compound & space group & case & functional & remark & result & lab value \\
\hline
VMo & Cmmm, no. 65 & in the VAl lattice & r²SCAN-L & - & calculated E$_{g}$ 0.0 eV & - \\
ordered Cd$_{0.2}$Mg$_{0.8}$O & I$\bar{4}$m2, no. 119 & sheared by +2.25% between the [001] and [100] axes & DD-r²SCANH & - & calculated minimum direct energy gap 4.865 eV & - \\
BeCdSi$_{2}$As$_{4}$ & I$\bar{4}$, no. 82 & -2.25% uniaxial strain parallel to [001] & HSE06 & - & mean atomic volume 21 Å³ per atom & - \\
chalcopyrite CdSnP$_{2}$ & - & - & GLLB-SC & - & calculated minimum direct energy gap 1.053 eV & band gap 1.17 eV (chalcopyrite) \\
YSH & P$\bar{6}$m2, no. 187 & - & HSE06 & - & calculated E$_{g}$ 2.5 eV & - \\
Li$_{2}$ZnSiS$_{4}$ & Pmn2$_{1}$, no. 31 & - & r2SCAN & - & ΔE$_{f}$ -1.2 eV per atom & - \\
CuCdAs & P6$_{3}$mc, no. 186 & in the CuZnAs lattice & LDA & - & D(E) averaged from about 0.2 eV below to about 0.2 eV above E$_{F}$ 0.073 states/eV per atom & - \\
PtSiS & Pca21 & - & LDA & - & electron effective mass 0.26 m_e & - \\
Mg$_{4}$Zn$_{2}$Te$_{3}$S$_{3}$ & P1, no. 1 & - & r2SCAN & - & ε(0) 8 & - \\
Ag$_{2}$Si & Immm, no. 71 & - & PET-OMAD-S (machine-learned potential) & - & Voigt–Reuss–Hill shear modulus 15.52 GPa; Young's modulus (Voigt–Reuss–Hill average) 44.48 GPa; Voigt-Reuss-Hill Poisson ratio ν$_{VRH}$ 0.433; v$_{L}$ (polycrystal) 3.951 km s⁻¹; polycrystalline shear wave velocity 1.354 km s⁻¹; Debye temperature (elastic) 182.1 K & - \\
Mg$_{4}$CuZn & I422, no. 97 & - & N12 & - & ΔE$_{f}$ 0.0 eV per atom & - \\
ordered ZrIn$_{0.5}$Al$_{0.5}$ & P4/mmm, no. 123 & (100) plane strained biaxially by -0.5% & PBEsol & - & mean atomic volume 20 Å³ per atom & - \\
BaNiPF & P4/nmm & - & WC & - & D(E) averaged from about 0.2 eV below to about 0.2 eV above E$_{F}$ 0.425 states/eV per atom & - \\
InTaO$_{4}$ & I4$_{1}$/a, no. 88 & - & HISS & - & mean atomic volume 11 Å³ per atom & InTaO4 (P2/c): volume 11.98 Å³/atom (diffraction) \\
NbW$_{2}$Mo$_{9}$ & Immm, no. 71 & (010) plane strained biaxially by +0.75% & HISS & - & mean atomic volume 16 Å³ per atom & - \\
Bi$_{3}$SbS$_{3}$Te$_{3}$ & Pm, no. 6 & -2.4% uniaxial deformation along [010], cell otherwise fixed & r²SCAN+D3(BJ) & - & E$_{strained}$ − E$_{unstrained}$ 4.772 meV per atom; uniaxial stress σ (positive in tension) -2.156 GPa & - \\
Si$_{5}$C$_{3}$SnGe & Cm, no. 8 & - & OFR2 & - & ΔE$_{f}$ 0.2 eV per atom & - \\
Hf$_{4}$GaSnN$_{2}$ & P$\bar{6}$m2, no. 187 & - & PBEsol & - & minimum optical phonon frequency ω$_{min}$ at the Γ point (imaginary modes negative) 55.75 cm⁻¹; phonon contribution to the basal-plane electrical resistivity at 300 K 17.32 μΩ-cm; phonon contribution to the c-axis resistivity at 300 K 44.02 μΩ-cm; total EPC strength λ 0.425; electron mean free path (EMFP) at 300 K 6.774 nm & - \\
In2S & Cmcm & -3% biaxial strain in the (001) plane & PBEsol & doubtful & E$_{strained}$ − E$_{unstrained}$ 20.01 meV per atom & - \\
MgSe$_{2}$ & Pnnm, no. 58 & in the MgTe$_{2}$ lattice & HSE06 & - & calculated minimum direct energy gap 1.736 eV & - \\
KPd$_{2}$P$_{2}$ & I4/mmm, no. 139 & - & rVV10 & - & D(E) averaged from about 0.2 eV below to about 0.2 eV above E$_{F}$ 0.512 states/eV per atom & - \\
Ca$_{4}$PdPtAu$_{2}$P$_{4}$ & Imm2, no. 44 & - & r²SCAN+SOC & - & ΔE$_{f}$ -1.1 eV per atom & - \\
NbAuAl2 & P4/mmm & +2% biaxial strain in the (100) plane, other dimensions held & PET-OMat-S (machine-learned potential) & - & E$_{strained}$ − E$_{unstrained}$ 11.73 meV per atom; avg. in-plane stress (+ = tension) 5.482 GPa & - \\
BaCaPF & P4/nmm, no. 129 & - & PBEsol & - & Voigt–Reuss–Hill shear modulus 16.17 GPa; Young's modulus (Voigt–Reuss–Hill average) 42.64 GPa; c$_{11}$ 79.67 GPa; c$_{12}$ 16.51 GPa; c$_{13}$ 30.73 GPa & - \\